With DFT (PBEsol), we obtain for IrFeCaGe₂ (I4̄m2) (+0.75% biaxial strain in the (100) plane) an average volume per atom of 17.0 A^3/atom. Calculations on BiBa₄O₆ (R3̄c) (+2.4% biaxial strain in the (10-10) plane) with r2SCAN meta-GGA yield a lattice constant c of 13.29 Å, a ρ of 6.584 g/cc, an average distance from each atom to its closest neighbor of 2.464 Å, a shortest center-to-vertex distance in the O coordination polyhedron of 2.286 Å, a d_max from O to its first coordination shell of 2.300 Å and a relative change in the (101̄0) interplanar spacing of -2.253 %. With AM05, we obtain for barium sulfide (P6₃/mmc) (+6.75% shear strain between [0001] and [11-20]) a computed lowest direct band-gap energy E_dir of 2.249 eV. Experiment gives unstrained BaS (NaCl structure, Fm-3m) a smallest direct gap of 3.94 eV (2 K, at X). With PET-OMat-S (machine-learned potential), we obtain for In₄NP₂As (C2) a polycrystalline P-wave velocity of 4.478 km s⁻¹, a transverse wave speed c_T in a polycrystalline solid of 2.433 km s⁻¹ and a Debye temperature from elastic constants of 280.0 K. Calculations on InGa6As7 (R3) with DFT (PBEsol) (remark: doubtful: the gap is so narrow that the bands may be inverted) yield an effective mass of electrons of 0.02 m₀. With BEEF-vdW, we obtain for Ga7AlTeSe7 (P3m1) (+1% uniaxial strain along [1-100], other dimensions held) a computed lowest direct band-gap energy E_dir of 0.636 eV. With r2SCAN meta-GGA, we obtain for Pd8SbP2 (C2/m) (+1.5% biaxial strain in the (100) plane, other dimensions held) a DOS within ~0.4 eV of E_F of 0.390 states/eV per atom, an E_strain of 7.820 meV/atom and an average in-plane stress (tensile positive) of 5.151 GPa. With DFT (PBEsol), we obtain for BiCaF₆ (P3̄) a DOS within ~0.4 eV of E_F of 0.843 states/eV per atom and an energy per atom referenced to the R3̄ atomic arrangement of 115.2 meV/atom. With HSE06 hybrid DFT, we obtain for La3Ni2O7 (I4/mmm) a DOS within ~0.4 eV of E_F of 0.078 states/eV per atom, a near-E_F spin polarization of 100 % and a maximum local spin moment of 1.456 Bohr magnetons. In the lab, La3Ni2O7 (Cmcm) shows an ordered moment of 0.66 μB (powder, for Ni, 4 K, muon spin rotation). Calculations on Ti2HfS4Se2 (Cm) with HSE12 yield a computed lowest direct band-gap energy E_dir of 1.183 eV. Calculations on Ag₃AsO₃ (R3c) (+1.5% biaxial strain in the (0001) plane, other dimensions held) with r2SCAN meta-GGA yield an average distance from each atom to its closest neighbor of 1.981 Å, a shortest center-to-vertex distance in the Ag coordination polyhedron of 2.271 Å and a d_max from Ag to its first coordination shell of 2.587 Å. With DFT (PBEsol), we obtain for Rh₄Cr₃ (I4/mmm) (-1.5% biaxial strain in the (001) plane) a DOS within ~0.2 eV of E_F of 0.944 states/eV per atom, an E_strain of 8.162 meV/atom and an average in-plane stress (tensile positive) of -7.153 GPa. Calculations on Y₂AsSb (P3̄m1) with HSE06 hybrid DFT yield a computed VBM–CBM gap of 0.00 eV. With PET-OMat-S (machine-learned potential), we obtain for SnCr₄ (I4/m) an elastic modulus C44 of 82.97 GPa, a ν_VRH of 0.337, a polycrystalline P-wave velocity of 6.023 km s⁻¹, a transverse wave speed c_T in a polycrystalline solid of 2.985 km s⁻¹ and a Debye temperature from elastic constants of 422.6 K. Calculations on cesium lead bromide (P4/mbm) (-1.2% biaxial strain in the (001) plane) with DFT (PBEsol) yield a direction-averaged hole mass m_h (harmonic mean) of 0.204 m₀, an E_strain of 1.418 meV/atom and an average in-plane stress (tensile positive) of -0.464 GPa. In the lab, unstrained CsPbBr3 (Pnma) shows a hole mass of 0.26 m_e (angle-resolved photoelectron spectroscopy). With MACE-MPA-0 (machine-learned potential), we obtain for TaYMgBaO₆ (F4̄3m) (remark: without LO-TO splitting) a highest-frequency Γ mode without LO–TO splitting of 815 cm^-1. Calculations on Cu2Al3 (P-3m1) with MN15-L yield a DOS within ~0.2 eV of E_F of 0.212 states/eV per atom. Calculations on V₂Ta (Cmmm) (+1.6% uniaxial strain along [100]) with r2SCAN meta-GGA yield a d_max from Ta to its first coordination shell of 3.127 Å and a mean transverse normal strain of -0.631 %. With EAM (force field), we obtain for Co₂TiZr (Fm3̄m) (-2.4% biaxial strain in the (111) plane) an E_strain of 14.74 meV/atom and an average in-plane stress (tensile positive) of -6.634 GPa. Calculations on VAg₃Sc₃Te₈ (R3̄m) with HSE06 hybrid DFT yield a computed VBM–CBM gap of 0.00 eV. With DFT (PBEsol), we obtain for AlZn₂AgLa₄ (C2/m) (C2/m order) a computed VBM–CBM gap of 0.00 eV. Calculations on Ni₃Sb₂ (Ibam) with BEEF-vdW (remark: doubtful: it includes the strain energy of another functional's geometry) yield a heat of formation of -0.14 eV per atom. With r2SCAN meta-GGA, we obtain for InLa₂Te (R3̄m) a Debye temperature from elastic constants of 189.6 K. With DFT (PBEsol), we obtain for FeCuSr₂O₃Se (P4/nmm) a heat of formation of -1.84 eV per atom.